First-principles data

Co4 Ni5 Rh2 (space group P1) by MACE-MPA-0 (machine-learned potential) → energy of formation 0.02 eV/atom
Ni2 Pd1 Pt2 Ru1 (space group I-4m2) by optB88-vdW (remark: doubtful: it includes the strain energy of another functional's geometry) → energy of formation 0.01 eV/atom
In4 Sn1 Te5 (space group I4/mmm) by PBEsol → energy of formation -0.28 eV/atom
CdAs2 (cadmium diarsenide) (space group P21/c) by PET-MAD-S 1.6 (machine-learned potential) → energy of formation -0.14 eV/atom; vs measured: CdAs2 (I4122): formation enthalpy -23.4 kJ/mol (by electromotive force measurements)
Al3 Hf2 Rh1 (space group R-3m) by LDA (remark: doubtful: it includes the strain energy of another functional's geometry) → energy of formation -0.67 eV/atom
Hf3 S10 V2 (space group C2/m) by LDA (remark: doubtful: it includes the strain energy of another functional's geometry) → energy of formation -1.45 eV/atom
Ce4 Cl4 Se3 Te1 (space group I4mm) by PBEsol → energy of formation -1.89 eV/atom
I2 O4 Pb3 Te1 (space group Amm2) by SevenNet-0 (machine-learned potential) → energy of formation -1.10 eV/atom
Hf1 Nb1 Pt14 (space group Cmmm) by PBEsol → energy of formation -0.47 eV/atom
Mg2 Ru4 Sc1 Zr5 (space group I4/mmm) by PET-MAD-S 1.6 (machine-learned potential) → energy of formation -0.44 eV/atom
ordered Y2NiSi1.5Ge0.5 (space group Cm) by r2SCAN (remark: doubtful: it includes the strain energy of another functional's geometry) → energy of formation -0.87 eV/atom
Cu1 Mn3 O4 (space group Fmmm) by PBEsol → energy of formation -1.20 eV/atom